Calculated properties

GaBNP (space group P3m1) / HSE06@PBE / computed smallest direct gap 1.360 eV
ZnTe, +0.8% (001) biaxial strain / HSE06@PBE / computed band gap 2.15 eV; vs experiment: unstrained ZnTe (F-43m): band gap 2.26 eV (bulk)
SiC (space group P3m1), +1.5% biaxial strain in the (0001) plane / PET-OMat-S (machine-learned potential) / volume 11.2 Å³/atom; vs experiment: unstrained SiC (R3m): volume 10.35 Å³/atom (diffraction)
Mg2Si (space group Fm-3m), +3% uniaxial strain along [001] / r²SCAN+rVV10 / energy relative to the unstrained cell 6.972 meV/atom / uniaxial stress, positive in tension 3.527 GPa